First-principles data

According to r²SCAN+rVV10, MnCo2Se6 [#12] has a volume per atom of 18.7 Å^3/atom.

According to GGA-PBEsol, ordered Li2BeSn0.25Ge0.75 [#215] has a volume per atom of 12.6 Å^3/atom.

At the GGA-PBEsol level, Ba3Zr2PbO9 [#164] shows a volume per atom of 14.9 Å^3/atom.

At the mBEEF level, Ti2NbVPt12 [I4/mmm] (remark: doubtful: the cell isn't fully relaxed) shows a volume per atom of 14.7 Å^3/atom.

At the rVV10 level, ordered PdSe0.25S1.75 [#156] shows a volume per atom of 18.6 Å^3/atom.

At the SevenNet-l3i5 (machine-learned potential) level, Ba3Al2Bi4 [C2/m] shows a volume per atom of 37.8 Å^3/atom.

According to MACE-MPA-0+D3(BJ) (machine-learned potential), Sb2SeTe2 [#2] has a volume per atom of 29.8 Å^3/atom. Measurements on Sb2SeTe2 (R-3m) find a volume of 30.32 Å³/atom (302 K, diffraction).

At the GGA-PBEsol level, MgNi2H3 [#64] shows a volume per atom of 7.5 Å^3/atom.

At the MACE-MPA-0 (machine-learned potential) level, BaMn2Bi2 [#139] (remark: not the ground state) shows a volume per atom of 28.0 Å^3/atom.

At the r²SCAN level, Ti2Pt2In [#127] shows a volume per atom of 17.1 Å^3/atom.

According to r²SCAN, InO [#139] has a volume per atom of 18.3 Å^3/atom.

At the GGA-PBEsol level, In3Se [#166] shows a volume per atom of 25.9 Å^3/atom.

At the r²SCAN level, Rb4AlIn5 [I4mm] shows a volume per atom of 37.5 Å^3/atom.

According to LDA, Po2Bi2S [R-3m] has a volume per atom of 31.5 Å^3/atom.

At the PET-MAD-S 1.6 (machine-learned potential) level, SrMgAl3Si [P3m1] shows a volume per atom of 21.5 Å^3/atom.

According to r²SCAN, Fe5Sb4 [#44] has a volume per atom of 17.4 Å^3/atom.